DFT results

PdPtGe2 in P4mm, started as Pmm2 | DFT-r2SCAN (remark: doubtful: it includes the strain energy of another functional's geometry) | formation energy: -0.37 eV per atom
ordered W0.5Mo0.5Ge0.5Si1.5 in Amm2, #38 | DFT-PBEsol | formation energy: -0.41 eV per atom
LiAuBr2 in R-3m, #166 | PET-OMat-S (machine-learned potential) | formation energy: -0.72 eV per atom
MgY2NiAg in Cmmm | optB88-vdW (remark: doubtful: it includes the strain energy of another functional's geometry) | formation energy: -0.41 eV per atom
Ge2BiSbTe5 in P1, #1, P1 ordering, 56% unlike pairs | PET-OMat-S (machine-learned potential) | formation energy: -0.10 eV per atom
WTaIrPt in Pmm2, #25 | DFT-r2SCAN | formation energy: -0.43 eV per atom
AgNiAl2 in P-6m2, #187 | AM05 | formation energy: -0.27 eV per atom
Mn2AuIn in P4/mmm, #123 | DFT-PBE | formation energy: 0.06 eV per atom
Ru2Pt in P6_3/mmc, #194 | DFT-PBE (remark: doubtful: it includes the strain energy of another functional's geometry) | formation energy: 0.04 eV per atom
V4WCN4 in P3m1 | DFT (LDA) | formation energy: -1.17 eV per atom
Hf2ZrNb2N5 in I4mm, #107 | PET-OMAD-S (machine-learned potential) | formation energy: -1.65 eV per atom
ordered Mg0.5Zn0.5Te in Cm, #8 | DFT-PBEsol | formation energy: -0.59 eV per atom
GaAlO3 in R32, #155 | MACE-MPA-0 (machine-learned potential) | formation energy: -2.57 eV per atom
MnS in Fm-3m | BLYP (remark: not the ground state) | formation energy: -0.65 eV per atom [experiment: MnS (cubic): formation enthalpy -214.2 kJ/mol, or -1.11 eV/atom (298 K)]
Cs3Ag3Bi2 in P-6m2, #187 | DFT-r2SCAN | formation energy: 0.15 eV per atom
rock-salt PbTe in Fm-3m | DFT-PBEsol | formation energy: -0.38 eV per atom [experiment: formation enthalpy -70.6 kJ/mol (at 298 K)]